Simulation summary

[DFT (r2SCAN)] AgNi (P3m1): magnetic moment = 0.31 μB per atom
[AM05] ZrPtSe4, ultrathin sheet: ionization potential = 4.90 eV
[DFT-PBE] Hf3ZrO8 (P-43m) (remark: doubtful): directional harmonic mean hole mass ⟨1/mh*⟩⁻¹ = 2.198 m₀
[DFT (r2SCAN)] ThRh2 (P63/mmc), at 1.5 GPa: lattice parameter a = 4.691 angstrom, lattice parameter c = 5.903 angstrom, crystallographic density Dx = 12.93 g/cm³, mean distance to the closest neighbouring atom = 2.789 angstrom, shortest Rh nearest-neighbour distance = 2.708 angstrom, maximum distance from Rh to its first-shell neighbors = 3.084 angstrom [measured: ThRh2 (P63/mmc) at ambient pressure: a = 4.629, c = 5.849 Å (diffraction)]
[DFT-PBEsol] tetragonal tungsten disilicide (I4/mmm, no. 139), -2% [001] uniaxial strain: mean transverse strain ε_trans = 0.362 %
[HSE06@PBE] BaPb2Zr3O9 (Amm2), +2% uniaxial strain along [100]: calculated energy band gap = 4.42 eV
[HSE03] trigonal Mg2CdZn3O6 (P3m1, no. 156), under biaxial strain of +2.4% in the (11-20) plane: calculated energy band gap = 2.48 eV
[SevenNet-l3i5 (machine-learned potential)] NaAg2 (Fd-3m): lowest zone-centre optic mode frequency (negative when imaginary) = 48.56 cm-1
[DFT-PBE] rhombohedral HfTi2V2N5 (R3m, no. 160), cell parameters taken from HfTi2Nb2N5 (remark: doubtful): DOS within ~0.2 eV of EF = 0.669 states/eV per atom, spin polarization P close to the Fermi level = 20.27 %, largest single-site spin moment (m_max) = 0.678 Bohr magnetons
[DFT-PBEsol] cubic YAu3 (Pm-3m, no. 221): lowest zone-centre optic mode frequency (negative when imaginary) = 61.19 cm-1
[MACE-MPA-0 (machine-learned potential)] rhombohedral InAlSn2O6 (R3, no. 146): Voigt–Reuss–Hill shear modulus = 47.13 GPa, Hill-averaged Young's modulus = 127.0 GPa, elastic stiffness constant C11 = 221.7 GPa, elastic stiffness constant C12 = 127.0 GPa, elastic stiffness constant C13 = 96.92 GPa, elastic stiffness constant C33 = 181.9 GPa
[DFT-PBEsol] trigonal MgZn5O6 (P3m1, no. 156), under biaxial strain of +1% in the (0001) plane: directional harmonic mean hole mass ⟨1/mh*⟩⁻¹ = 0.573 m₀, total energy per atom referenced to zero strain = 1.466 meV per atom, half-trace of the in-plane stress tensor (compression negative) = 2.106 GPa
[PBE+D3(BJ)] monoclinic Mg2Cd2Se3Te (Cm, no. 8), under biaxial strain of -1.2% in the (001) plane: calculated smallest valence-to-conduction band gap at the same k-point = 1.128 eV
[DFT (r2SCAN)] tetragonal KLaHf2S6 (P4/mmm, no. 123): directional harmonic mean hole mass ⟨1/mh*⟩⁻¹ = 0.720 m₀
[DFT-PBE] In2Ga4Se3S3, ultrathin sheet, uniaxial Δa/a0 = +6%, with a the shortest lattice vector: directional harmonic mean hole mass ⟨1/mh*⟩⁻¹ = 3.159 m₀
[vdW-DF-cx] monoclinic TiNbN2 (C2/m, no. 12), -0.75% [010] uniaxial strain: DOS within ~0.2 eV of EF = 0.421 states/eV per atom
[PET-OMat-S (machine-learned potential)] cubic SnSe (tin selenide) (Fm-3m, no. 225), cell parameters taken from GeSe: elastic stiffness constant C11 = 264.7 GPa, elastic stiffness constant C12 = 15.18 GPa, elastic stiffness constant C44 = -7.06 GPa
[PET-OMat-S (machine-learned potential)] hexagonal La2Mn2I (P-6m2, no. 187) (remark: without LO-TO splitting): highest optical phonon frequency at Γ = 226 cm-1
[GFN1-xTB (tight binding)] tetragonal ordered Ge0.75Sn0.25 (P-4m2, no. 115), +2.4% [110] uniaxial strain: total energy per atom referenced to zero strain = 2.928 meV per atom, axial stress under uniaxial loading (tensile positive) = 1.520 GPa
[HSE06@PBE] rhombohedral Bi3AlO6 (R3, no. 146): calculated energy band gap = 3.47 eV
[DFT (LDA)] cubic WN (tungsten mononitride) (F-43m, no. 216): calculated energy band gap = 0.00 eV
[DFT (r2SCAN)] monoclinic Sn4GeSi7 (Cm, no. 8): DOS within ~0.4 eV of EF = 0.104 states/eV per atom
[DFT (r2SCAN)] trigonal Rb2AgI3 (P-3m1, no. 164): mean atomic volume = 41.5 Å^3/atom [measured: Rb2AgI3 (Pnma): volume = 41.90 Å³/atom (diffraction)]
[DFT (r2SCAN)] ZrSnSe4, ultrathin sheet: work function φ = 6.02 eV